Simulation summary

compound; space group; system; functional; remark; result; expt.
C6H8O5; P2/c, #13; at p = 1 GPa; MACE-MPA-0+D3(BJ) (machine-learned potential); doubtful: it relaxed to a cell whose proportions differ from the given one's by over 8%; mean atomic volume 8.7 Å³/atom; C6H8O5 (P2/c) at ambient pressure: volume 8.54 Å³/atom (203 K, diffraction)
Sn6S5; C2/m, #12; +0.8% uniaxial deformation along [001]; r2SCAN; -; "density of electronic states g(E) within roughly 0.4 eV on either side of the Fermi level 0.268 states/eV per atom; strain energy Es 0.188 meV/atom; σ (uniaxial, tension positive) 0.249 GPa"; -
AgTaO3 (silver tantalate); Pm-3m, #221; -; PET-OMat-S (machine-learned potential); -; "GH 82.50 GPa; Young's modulus E in the Hill approximation 217.9 GPa; single-crystal elastic constant C11 399.7 GPa; single-crystal elastic constant C12 103.4 GPa; single-crystal elastic constant C44 54.55 GPa; νH 0.320"; -
C12H6N2O2S; P21/c; -; HSE06+D3; -; mean atomic volume 11.1 Å³/atom; volume 10.99 Å³/atom (120 K, diffraction)